Ag3CuNi2Sn2 (space group Pm) (+2% uniaxial strain along [001]) was studied in r²SCAN (remark: doubtful: the average over energy may be far from the value at the Fermi level itself, and can even change the other way), where its density of states within about 0.2 eV of the Fermi level equals 0.423 states/eV per atom.
Within r²SCAN, Cr₂Br₅ (space group C2/c) is found to have a largest spin moment on one atom of 3.502 μB.
Within GGA-PBE, SrPbSnTiO₆ (space group I4̄) is found to have an electron effective mass of 0.65 electron masses.
Within GGA-PBE, AuAlAsBr (space group R3m) is found to have a volume of 26.9 Å³ per atom.
TiPtSe₄ (space group P3̄m1) ((0001) biaxial strain, ε = -2%) was studied in GFN1-xTB (tight binding) (remark: doubtful: it relaxed to a cell whose proportions differ from the given one's by over 8%), where its volume equals 18.5 Å³ per atom.
Ba2ZnSb2 (space group Ibam) was studied in PBE+D3(BJ), where its calculated smallest direct gap equals 0.458 eV.
Within PET-OMat-S (machine-learned potential), Li₂ZrWO₆ (space group R3) is found to have a bulk modulus of 123 GPa.
Cd₂Hg₂ZnSe₅ (space group Imm2) was studied in Stillinger-Weber (force field), where its bulk modulus equals 55 GPa.
Y2ZnO4 (space group I4/mmm) (at 4 GPa) was studied in MACE-MPA-0 (machine-learned potential), where its volume equals 12.7 Å³ per atom.
BaZr3O6 (space group R32) was studied in GGA-PBEsol, where its lattice constant a equals 5.973 Å, its lattice constant c equals 13.22 Å, its density equals 6.183 g/cm³, its mean distance to the nearest neighbour equals 2.116 Å, its shortest distance from O to its first shell of neighbours equals 2.037 Å and its longest distance from O to its first shell of neighbours equals 2.286 Å.
Within GGA-PBE, a free-standing 2D crystal of TiSnSe₄ is found to have a density of states within about 0.2 eV of the Fermi level of 0.218 states/eV per atom.
NaBS₂ (space group R3m) was studied in GGA-PBE, where its electron effective mass equals 0.20 electron masses.
ZrSi₂N₄ (space group Pm) was studied in GGA-PBEsol, where its density equals 3.918 g/cm³, its mean distance to the nearest neighbour equals 1.781 Å, its lattice constant a equals 7.838 Å, its lattice constant b equals 3.059 Å, its lattice constant c equals 7.903 Å and its β of the conventional cell equals 114.5 °.
NaBiO₂ (space group R3̄m) ((101̄0) biaxial strain, ε = +4.5%) was studied in GGA-PBE, where its electron effective mass equals 0.34 electron masses.
HfTiCN (space group R3m) was studied in GGA-PBEsol, where its density equals 9.757 g/cm³, its mean distance to the nearest neighbour equals 2.186 Å, its lattice constant a equals 3.125 Å, its lattice constant c equals 15.24 Å and its mean distance from the Ti site to its 6 nearest neighbours equals 2.175 Å.
2H-GaAs was studied in r²SCAN (remark: doubtful: it includes the strain energy of another functional's geometry), where its formation energy equals -0.45 eV per atom. In the lab, GaAs (F-43m) shows a formation enthalpy of -71 kJ/mol (298 K).
InGa₂Bi₃ (space group P3m1) was studied in PET-MAD-S 1.6 (machine-learned potential), where its formation energy equals -0.04 eV per atom.
Within revPBE+D3(BJ), GaAlP₂ (space group R3m) (P = 1.5 GPa) is found to have a volume of 19.5 Å³ per atom.
Co3Pt2Cu3 (space group P-4m2) (+2.25% uniaxial strain along [001], other dimensions held) was studied in GGA-PBEsol (remark: doubtful), where its energy relative to the unstrained cell equals 5.034 meV/atom.
Within GGA-PBE, ZrSi5N8 (space group R-3m) is found to have a volume of 9.5 Å³ per atom.
Ge (space group Pm3̄m) (P = 10 GPa) was studied in GGA-PBE, where its volume equals 17.8 Å³ per atom. In experiments on Ge (Fd-3m) at ambient pressure, the volume is 22.63 Å³/atom (298 K, diffraction).
zinc-blende GaP (space group F-43m) was studied in PBE0@PBE, where its calculated smallest direct gap equals 3.438 eV. As measured, GaP (F-43m) has a smallest direct gap of 2.78 eV (E0 end point of the alloy series).
SrCaHf₂O₆ (space group P4/mmm) was studied in GGA-PBEsol, where its formation energy equals -3.41 eV per atom.
Within GGA-PBE, AuAl2 (space group Fm-3m) (on the lattice of AuIn2) is found to have a calculated band gap of 0.00 eV.